DFT (PBE) run on orthorhombic CoNiPt2 (Pmmm) finished: magnetization M = 0.86 Bohr magnetons per atom
PBE+D3(BJ) run on trigonal Re2SSe2Te (P3m1) finished: magnetization M = 0.05 Bohr magnetons per atom
DFT (PBE) run on orthorhombic CoFe3Ni2 (Pmmm), at 7.5 gigapascals finished: magnetization M = 1.73 Bohr magnetons per atom
DFT (PBE) run on Hf2NbVGa12 (P4mm) finished: magnetization M = 0.07 Bohr magnetons per atom
DFT (PBEsol) run on tetragonal FeLaO6Ti2 (I-42m) finished: magnetization M = 0.33 Bohr magnetons per atom
DFT (PBE) run on tetragonal NaO2Tm (I4_1/amd), biaxially strained by -3% in the (001) plane finished: magnetization M = 0.50 Bohr magnetons per atom
DFT (PBE) run on L21 Co2FeSi finished: magnetization M = 1.32 Bohr magnetons per atom [measured: saturation moment per atom 1.5 μB (L2_1 Heusler)]
DFT (PBEsol) run on Fe3Ni2 (C2/m), +2.4% biaxial strain in the (100) plane, other dimensions held finished: magnetization M = 1.81 Bohr magnetons per atom [measured: unstrained Fe0.6Ni0.4 (alloy, Fm-3m): saturation moment per atom 1.78 μB (magnetisation)]